{"compound": "ordered Mg0.5Zn1.5Ni", "space_group": "P6/mmm", "method": "r²SCAN+rVV10", "mean atomic volume [A^3/atom]": 14}
{"compound": "barium telluride (BaTe)", "space_group": "Pm-3m", "system": "at 1.5 GPa", "observed": "BaTe (Fm-3m) at ambient pressure: volume 42.62 Å³/atom (diffraction)", "method": "PBEsol+D3(BJ)", "mean atomic volume [A^3/atom]": 34}
{"compound": "N2YZr", "space_group": "C2/m", "method": "DFT-PBEsol", "mean atomic volume [A^3/atom]": 13}
{"compound": "NaSbN2", "space_group": "R-3m", "method": "DFT (LDA)", "mean atomic volume [A^3/atom]": 12}
{"compound": "Cu2MgTe4Zr", "space_group": "I-42m", "method": "DFT-PBEsol", "mean atomic volume [A^3/atom]": 29}
{"compound": "AlV5", "space_group": "Cmmm", "method": "PET-MAD-S 1.6 (machine-learned potential)", "mean atomic volume [A^3/atom]": 14}
{"compound": "NbSe4Ti", "space_group": "P2/m", "method": "rVV10", "mean atomic volume [A^3/atom]": 23}
{"compound": "WSi2", "space_group": "Fddd", "observed": "WSi2 (I4/mmm): volume 13.48 Å³/atom (diffraction)", "method": "DFT-HSE06", "mean atomic volume [A^3/atom]": 13}
{"compound": "CuIn2LiSe4", "space_group": "I-42m", "method": "DFT (LDA)", "mean atomic volume [A^3/atom]": 24}
{"compound": "ordered Sn0.5Ge0.5O2", "space_group": "I-4m2", "system": "-1.6% biaxial strain in the (001) plane", "method": "DFT-r2SCAN", "mean atomic volume [A^3/atom]": 12}
{"compound": "Cd3SSeTe", "space_group": "P3m1", "method": "DFT-r2SCAN", "mean atomic volume [A^3/atom]": 30}
{"compound": "HfZrGe2O8", "space_group": "Cm", "method": "DFT-HSE06", "mean atomic volume [A^3/atom]": 12}